Calculated properties

crystal, space group, experiment, functional, remark, calculated band gap E_g [eV]
Y6Al2N, Fm-3m, -, r2SCAN, -, 0.00
perovskite LaWN3, -, band gap = 1.2 eV (powder), HSE06, -, 1.99
Er2(SO4)3, Pbcn, -, HSE06, 4f levels left out, 7.79
perovskite LuGaO3, Pnma, -, HSE06, -, 5.74
LaGeH, Pnma, -, HSE06, -, 0.00
rutile GeO2, -, "optical gap = 5.35 eV (rutile, direct-allowed transition)", r2SCAN, -, 2.51
ThPt2Ge2, P4/nmm, -, r2SCAN, -, 0.00
Sc2SiSe, Cmcm, -, r2SCAN+rVV10, -, 0.00
AgCd2AlSe4, I-42m, -, HSE06, -, 1.82
CaNb2O4, Pbcm, -, an optimally tuned hybrid with spin-orbit coupling, -, 2.02
Y3AlO, Pm-3m, -, r2SCAN+U, -, 0.00
YAlTeO6, P312, -, G0W0 with spin-orbit coupling, -, 6.46